crystal  space group  system  functional  remark  result  measured
GaSe (gallium monoselenide)  -  sheet  DFT-r2SCAN  -  electron affinity (EA) 3.6 eV  -
Fe2Co2PdPtMnNi  R3m  at 3 GPa  optB86b-vdW  -  net magnetic moment μ 1.7 μ_B/atom  -
Si3GeN4SeO  P1, No. 1  under biaxial strain of +1.5% in the (100) plane, other dimensions fixed  PBE0@PBE  -  calculated VBM–CBM gap 5.6 eV  -
Sb2RhCoO6  P4mm, No. 99  -  rev-vdW-DF2  -  atomic volume 12 Å³ per atom  -
Sb2PI  P3m1, No. 156  -  r2SCAN+D3(BJ)  -  a-axis length 3.958 Å; length of lattice vector c 25.18 Å; ρ_calc 5.854 g cm⁻³; average nearest-neighbor distance 2.873 Å; minimum first-shell distance around Sb 2.645 Å; maximum first-shell bond length around antimony 3.287 Å  -
NaCuTe  P4/nmm  -  DFT (LDA)  without LO-TO splitting  top zone-centre optical mode 187 cm^-1  -
SrTiO3 (strontium titanium oxide)  Amm2, No. 38  under uniaxial strain of -0.8% in the [100] direction  DFT-HSE06  doubtful: the cell may not be fully relaxed  calculated VBM–CBM gap 3.5 eV  unstrained SrTiO3 (cubic perovskite, Pm-3m): band gap 3.2 eV
HfO2 (hafnium dioxide)  P42/mnm, No. 136  same cell size and shape as TiO2  DFT-HSE06  -  calculated VBM–CBM gap 5.9 eV  unstrained HfO2 (amorphous): band gap 5.7 eV (electron energy loss spectroscopy)
wurtzite indium mononitride  P63mc, No. 186  -  PBE+D3(BJ)  without LO-TO splitting  top zone-centre optical mode 555 cm^-1  InN (F-43m): highest zone-centre phonon 457 cm⁻¹ (film, Raman scattering)
InGaAl2O6  R3  at 6 GPa  DFT-PBE  -  calculated VBM–CBM gap 3.2 eV  -
LiMg2  P63/mmc, No. 194  -  PET-OMat-S (machine-learned potential)  -  atomic volume 22 Å³ per atom  -
MoP  P-6m2  -2.4% biaxial strain in the (0001) plane, other dimensions held  revPBE+SOC  -  DOS near EF (about ±0.2 eV) 0.355 states/eV per atom; average electron speed at the Fermi level 6.660 10⁵ m/s  -
NaCl-type caesium iodide  -  -  PBE+D3(BJ)  -  calculated VBM–CBM gap 4.0 eV  CsI (Pm-3m): band gap 6.2 eV
Hf4S7Se  P3m1, No. 156  (0001) in-plane biaxial strain of -1.5%  r2SCAN+rVV10  -  electron band mass 0.50 m₀  -
W2SSe3  P3m1  -  r2SCAN+rVV10  -  calculated VBM–CBM gap 0.9 eV  -
tau-AlMn  P4/mmm  -  PET-OMat-S (machine-learned potential)  -  bulk modulus K 139 GPa  -
In3Al3PAs5  P3m1, No. 156  -  DFT-PBE  -  ΔHf -0.3 eV/atom  -
zinc-blende aluminium antimonide  -  (001) in-plane biaxial strain of +0.8%  DFT-PBE  -  calculated min. direct gap 1.408 eV  AlSb (F-43m): smallest direct gap 2.22 eV (single crystal, 300 K, p-type, electroreflectance)
cubic CsPbCl3  Pm-3m  -  HSE06@PBE  -  calculated min. direct gap 2.631 eV  -
Na2TlBC2  P-6m2, No. 187  -  DFT-PBEsol  -  DOS near EF (about ±0.2 eV) 0.254 states/eV per atom  -
BaPbOS  R3m, No. 160  under uniaxial strain of +1% in the [0001] direction  RPBE  -  atomic volume 26 Å³ per atom  -
Re3B  Cmcm  -  PET-OMat-S (machine-learned potential)  -  atomic volume 13 Å³ per atom  volume 12.21 Å³/atom (diffraction)
ZrNiSi2  P4mm, No. 99  -  PET-OMat-S (machine-learned potential)  -  bulk modulus K 115 GPa  -
GeSiO4  P21  -0.75% biaxial strain in the (001) plane  DFT-PBEsol  doubtful  average nearest-neighbor distance 1.678 Å; minimum first-shell distance around Ge 1.760 Å; maximum first-shell bond length around germanium 1.772 Å  -
In2GaP3  P3m1, No. 156  -  PBEsol+D3  -  calculated min. direct gap 0.397 eV  -
KInF4 (potassium tetrafluoroindate)  I-4m2, No. 119  -  DFT-r2SCAN  -  electron band mass 0.76 m₀  -
Na2Ba6BiSbO12  R-3, No. 148  -  SevenNet-l3i5 (machine-learned potential)  -  atomic volume 18 Å³ per atom  -
LuNi2B2C (lutetium nickel borocarbide)  I4/mmm, No. 139  (110) in-plane biaxial strain of +1%  DFT-PBE  -  DOS near EF (about ±0.2 eV) 0.503 states/eV per atom; ΔE vs. the undeformed cell 2.558 meV atom⁻¹; mean biaxial stress (tension positive) 3.872 GPa  -
CdZn2P2  P-42m, No. 111  P = 10 GPa  DFT-PBEsol  -  change in cell volume -9.954 %  -
Bi2YAlO6  P4/mmm  -  DFT-PBE  -  ΔHf -1.8 eV/atom  -
titanium(IV) oxide(B)  -  under uniaxial strain of +3.6% in the [010] direction  GLLB-SC  -  directionally averaged hole effective mass (harmonic mean) 3.916 m₀  unstrained TiO2 (anatase, I41/amd): hole mass 0.8 m_e
GeSiCSn  Pmn21  -  rSCAN  -  DOS near EF (about ±0.2 eV) 0.272 states/eV per atom  -